We ran SevenNet-l3i5 (machine-learned potential) on GeSi<sub>3</sub>C (Cm, no. 8) (remark: doubtful: it relaxed to a cell whose proportions differ from the given one's by over 8%) and found that its shear modulus (VRH average) is 41.46 GPa and its Hill Young's modulus E<sub>H</sub> is 109.1 GPa.
We ran PBEsol on the (100) facet of V2RuCoGe2 (#31) (film thickness 3.8 Å) and found that its average distance from each atom to its closest neighbor is 2.319 Å, its separation of the film's two opposite outermost atomic planes is 2.947 Å and its shortest interatomic distance d<sub>min</sub> is 2.250 Å.
We ran PBEsol on the (11-20) surface of Pb2SSe (R-3m) (8.6 Å film) and found that its theoretical bandgap energy is 1.2 eV. Experiment gives bulk PbS0.5Se0.5 (alloy, Fm-3m) a band gap of 0.33 eV (300 K).
When a Hf dopant on a Sn site (Hf<sub>Sn</sub>) in 2H-tin disulfide (P-3m1, no. 164) (-2.4% (0001) epitaxial strain, dopant fraction 1/9) is calculated with PBE+D3(BJ), the unit-cell parameter a is 3.579 Å, the unit cell dimension c is 5.911 Å, the average bond length at the dopant site (6 nearest neighbors) is 2.551 Å and the lattice volume change on a per-atom basis is 0.208 %.